First-principles data

MgCdZn2 (space group I4/mmm) / HSE / density of states N(E) averaged over approximately E_F ± 0.2 eV: 0.268 states/eV per atom
intermetallic Sc2ZnAl (space group P4/mmm), biaxially strained by +3% in the (110) plane / HSE (remark: without LO-TO splitting) / highest phonon wavenumber at q = 0 (without LO–TO splitting): 268 cm-1
monoclinic Cu2SiS3 (space group Cc) / GW (G0W0 from r²SCAN) / theoretical bandgap energy: 1.92 eV [measured: band gap 2.56 eV (powder)]
potassium rubidium sulfide K3RbS2 (space group P-4m2), P = 0.5 GPa / GGA-PBEsol / cell volume per atom: 33.3 Å^3/atom